Calculated properties

Q: What does r2SCAN+rVV10 give for GaBi₄Te₇ (P3̄m1)?
A: The B0 is 31 GPa.

Q: What does r2SCAN give for BaHfP₂O₈ (C2/m)?
A: The B0 is 63 GPa.

Q: What does r2SCAN+rVV10 give for Rh4In3Ga (P4/mmm)?
A: The B0 is 187 GPa.

Q: What does r2SCAN give for Ir₃ScB (Pm3̄m)?
A: The B0 is 257 GPa.

Q: What does r2SCAN+rVV10 give for wurtzite MgTe (P63mc)?
A: The B0 is 38 GPa.

Task: estimate the r2SCAN result for Cr5Se8 (C2/m).
Answer: B0 58 GPa

Task: estimate the r2SCAN result for NbZr₄C₅ (R3̄m).
Answer: B0 246 GPa

Q: What does r2SCAN give for Co₇Fe (Fm3̄m)?
A: The B0 is 206 GPa.

Q: What does r2SCAN give for GaInO₂ (R3̄m)?
A: The B0 is 156 GPa.

Q: What does r2SCAN+rVV10 give for TaCu₂AgSe₄ (P4̄2m)?
A: The B0 is 34 GPa.

Q: What does r2SCAN give for Cd₆MgBa₂ (P3̄m1)?
A: The B0 is 34 GPa.

Q: What does r2SCAN+rVV10 give for Au₃YCa₂ (Cmcm)?
A: The B0 is 67 GPa.

Task: estimate the r2SCAN+U result for SrMgNiP₂O₈ (P1̄).
Answer: B0 82 GPa

Q: What does r2SCAN give for LaBiO3 (R3c)?
A: The B0 is 45 GPa.

Q: What does r2SCAN give for Suzuki-type CdNa₆Cl₈?
A: The B0 is 23 GPa.

Q: What does r2SCAN give for CoMoSi (Pnma)?
A: The B0 is 250 GPa.

Task: estimate the r2SCAN result for GaSc₃N (Pm3̄m).
Answer: B0 119 GPa

As measured, NiCO3 (R-3c) has a bulk modulus of 131 GPa (calcite structure, powder, 300 K, high-pressure energy-dispersive XRD).
Q: What does r2SCAN+U give for gaspéite (NiCO₃)?
A: The B0 is 146 GPa.

Q: What does r2SCAN+rVV10 give for BiTi₂ (I4/mmm)?
A: The B0 is 86 GPa.

Task: estimate the r2SCAN result for Co2RuGa (Fm-3m).
Answer: B0 209 GPa

Q: What does r2SCAN give for BeCd₃Se₄ (I4̄2m)?
A: The B0 is 57 GPa.

Task: estimate the r2SCAN result for Sc2OSe2 (C2/m).
Answer: B0 67 GPa

Q: What does r2SCAN give for AlCr₃Nb₂ (R3̄m)?
A: The B0 is 214 GPa.

Q: What does r2SCAN give for Al₂Zr₃O (P4₁32)?
A: The B0 is 144 GPa.